Computed values

4H-SnS2, at 2 GPa; rev-vdW-DF2; lowest zone-center optical phonon frequency (negative if imaginary): 38.66 cm^-1; mean phonon thermal conductivity κph at a temperature of 300 K: 9.959 W/mK; κ_lat ⊥ c at room temperature: 13.23 W/mK; c-axis phonon thermal conductivity κph at room temperature: 3.409 W/mK; Tr(κL)/3 at room temperature with zero isotopic mass variance: 10.22 W/mK; vs observed: SnS2 (P-3m1): thermal conductivity = 3.45 W/(m K) (nanostructure, 16 nm, in the basal plane, 295 K, microfabricated thermoelectric measurement platform)
YAlF6 (space group Fm-3m), -3% biaxial strain in the (001) plane; DFT (PBEsol); strain energy per atom: 26.24 meV/atom; avg. in-plane stress (+ = tension): -9.610 GPa
scandium lead titanium oxide (Sc2PbTiO6) (space group R3), +1.2% biaxial strain in the (0001) plane; DFT (PBEsol); static dielectric constant: 33.4
Mg-Ta-Ni compound MgTaNi2 (space group P4/mmm); OFR2; formation energy: -0.18 eV/atom
scandium gallium bismuth sulfide (ScGaBi2S6) (space group Pm); DFT (r2SCAN); hole effective mass (harmonic mean over directions): 0.769 m_0; highest Γ-point phonon frequency of the simulation cell: 355.0 cm^-1; alloy formation enthalpy from the P21/m parent compounds ScBiS3 and GaBiS3: 24.13 meV/atom
ordered AgGaSe0.5S0.5Te (space group C2), -0.5% biaxial strain in the (001) plane; DFT-LDA; volume: 25.1 Å³/atom
InSbS3 (space group Cmc21), +2.4% uniaxial strain along [010], other dimensions held; rVV10 (remark: without LO-TO splitting); ω_max(Γ): 292 cm^-1
Ba2HfS2Se2 (space group I4/mmm), +2.4% biaxial strain in the (001) plane; PET-OMat-S (machine-learned potential); volume: 30.3 Å³/atom
ceria (CeO2) (space group Fm-3m), +1.5% uniaxial strain along [001]; DFT (PBEsol); lowest zone-center optical phonon frequency (negative if imaginary): 272.9 cm^-1
Cu-Al compound CuAl (space group Pmmn); SCAN; N(E) within ~0.4 eV of EF: 0.249 states/eV per atom
ordered Sr0.5Ca0.5TiN2 (space group P4mm); DFT (PBEsol); formation energy: -1.50 eV/atom
KN3 (space group R-3m); PET-OMat-S (machine-learned potential); bulk modulus K: 16 GPa; vs observed: KN3 (I4/mcm): bulk modulus = 18.6 GPa (powder, X-ray equation of state)
rubidium cadmium thorium selenide (Rb2CdThSe4) (space group P2/m); DFT (PBEsol); transverse acoustic velocity vT in polycrystalline form: 1.612 km s⁻¹; θD from elastic constants: 171.9 K
Gd2AsO2 (space group I4/mmm); hybrid DFT (HSE06); volume: 18.9 Å³/atom
ZrTiN2 (space group R-3m); DFT (r2SCAN); formation energy: -1.90 eV/atom
VRh (space group Pm-3m); MACE-MPA-0 (machine-learned potential); formation energy: -0.18 eV/atom
potassium rhodium oxide (KRhO2) (space group P-3m1); DFT (r2SCAN) (remark: without LO-TO splitting); ω_max(Γ): 508 cm^-1
In3NAs2 (space group Imm2); HISS; calculated E_gap: 0.00 eV
pyrochlore Lu2Hf2O7; MACE-MPA-0 (machine-learned potential); Voigt–Reuss–Hill shear modulus: 104.7 GPa; VRH Young's modulus: 266.0 GPa; elastic constant C11: 359.1 GPa; elastic constant C12: 110.5 GPa; elastic constant C44: 93.29 GPa; polycrystalline Poisson's ratio ν (Hill average): 0.271
La3Y3Zn3Al2Ga (space group Imm2); AM05 (remark: doubtful: it includes the strain energy of another functional's geometry); alloy formation enthalpy from the F-43m parent compounds LaYZnAl and LaYZnGa: -0.220 meV/atom
Pt3Pd3Ag3In2Ga (space group Cmm2); DFT (r2SCAN) (remark: without LO-TO splitting); ω_max(Γ): 197 cm^-1
Na2CsNbO4 (space group I-42m), on the lattice of Na2TlNbO4; hybrid DFT (HSE06); calculated E_gap: 5.64 eV
iridium platinum germanide (IrPtGe) (space group P-62m); r2SCAN+SOC; volume: 15.1 Å³/atom
W-Pt-Cd compound WPtCd (space group P4/nmm); HISS; calculated E_gap: 0.00 eV